Calculated properties

Formula  Symmetry  Theory  V/N [Å³/atom]  experimental value
ThSiO4  I41/amd  r²SCAN  13  volume = 13.39 Å³/atom (diffraction)
CsClF  Pbam, #55  r2SCAN+rVV10  35  -